Computed values

Q: What does optPBE-vdW give for Y<sub>2</sub>VIr<sub>3</sub> in R-3m?
A: The heat of formation is -0.87 eV/atom.

Q: What does DFT (PBEsol) give for La<sub>3</sub>PSe<sub>2</sub> in C2/m?
A: The heat of formation is -1.93 eV/atom.

Task: estimate the rev-vdW-DF2 result for a free-standing 2D crystal of ScSbSe<sub>3</sub> in R3m (1L).
Answer: heat of formation -0.92 eV/atom

Task: estimate the MACE-MPA-0 (machine-learned potential) result for a free-standing 2D crystal of ErHCl in R-3m (1L) (remark: doubtful: it includes the strain energy of another functional's geometry).
Answer: heat of formation -1.45 eV/atom

Q: What does PET-OMat-S (machine-learned potential) give for Sc<sub>2</sub>Co<sub>2</sub>Zn in Immm?
A: The heat of formation is -0.36 eV/atom.

Q: What does hybrid DFT (HSE06) give for GeSiCSn in Pmm2 (remark: doubtful: it includes the strain energy of another functional's geometry)?
A: The heat of formation is 0.52 eV/atom.

Q: What does r2SCAN+rVV10 give for Ge<sub>4</sub>SSe<sub>2</sub>Te in Pm?
A: The heat of formation is -0.17 eV/atom.

Q: What does rVV10 give for Hf<sub>3</sub>TaS<sub>2</sub>Se<sub>6</sub> in P2/m?
A: The heat of formation is -1.22 eV/atom.

Q: What does DFT (PBEsol) give for CuGeSiP<sub>3</sub> in Cm?
A: The heat of formation is -0.17 eV/atom.

Q: What does hybrid DFT (HSE06) give for Ir2Rh2Zn2AlIn in P-42m?
A: The heat of formation is -0.64 eV/atom.

Task: estimate the MACE-MPA-0 (machine-learned potential) result for Ti<sub>3</sub>CoZn<sub>2</sub> in P4/mmm.
Answer: heat of formation -0.24 eV/atom

Task: estimate the hybrid DFT (HSE06) result for La<sub>2</sub>Lu<sub>2</sub>Te<sub>2</sub>SeS in P2/m.
Answer: heat of formation -1.76 eV/atom

Q: What does PET-OMat-S (machine-learned potential) give for Ag<sub>4</sub>CuNi<sub>4</sub> in C2/m?
A: The heat of formation is 0.14 eV/atom.

Q: What does mBEEF give for Cd<sub>2</sub>SnSiAs<sub>4</sub> in I-4 (remark: doubtful: it includes the strain energy of another functional's geometry)?
A: The heat of formation is -0.19 eV/atom.

Task: estimate the vdW-DF3-opt2 result for Sc3RhCu2 in P-3m1 (remark: doubtful: it includes the strain energy of another functional's geometry).
Answer: heat of formation -0.55 eV/atom

Task: estimate the DFT (PBEsol) result for HgSnBi<sub>2</sub> in Fm-3m.
Answer: heat of formation 0.06 eV/atom

Task: estimate the MACE-MPA-0 (machine-learned potential) result for Sc<sub>3</sub>In<sub>2</sub>AlN<sub>6</sub> in P2/m.
Answer: heat of formation -1.02 eV/atom

Task: estimate the PET-OMat-S (machine-learned potential) result for CaNiPd<sub>3</sub>Ga<sub>6</sub> in P-6m2.
Answer: heat of formation -0.56 eV/atom

Task: estimate the BEEF-vdW result for Zr3Ti3N in P1.
Answer: heat of formation -0.47 eV/atom

Task: estimate the DFT (LDA) result for Ag<sub>3</sub>Sn in Imm2 (remark: doubtful: it includes the strain energy of another functional's geometry).
Answer: heat of formation 0.03 eV/atom
In experiments on Ag3Sn (Pmmn), the formation enthalpy is -18.76 kJ/mol (298.15 K, solid-state EMF at 327-427 K).

Task: estimate the vdW-DF2 result for Hf<sub>3</sub>Mn<sub>2</sub>Fe in P4/mmm (remark: doubtful: it includes the strain energy of another functional's geometry).
Answer: heat of formation -0.21 eV/atom

Q: What does DFT (LDA) give for GaIn4AsPSb3 in Pm (remark: doubtful: it includes the strain energy of another functional's geometry)?
A: The heat of formation is -0.10 eV/atom.

Task: estimate the hybrid DFT (HSE06) result for CaY8 in I4/mmm (remark: doubtful: it includes the strain energy of another functional's geometry).
Answer: heat of formation 0.10 eV/atom

Task: estimate the hybrid DFT (HSE06) result for Ba<sub>4</sub>Ag<sub>4</sub>ZnCoO<sub>4</sub>Se<sub>4</sub> in Cmmm (remark: doubtful: it includes the strain energy of another functional's geometry).
Answer: heat of formation -1.52 eV/atom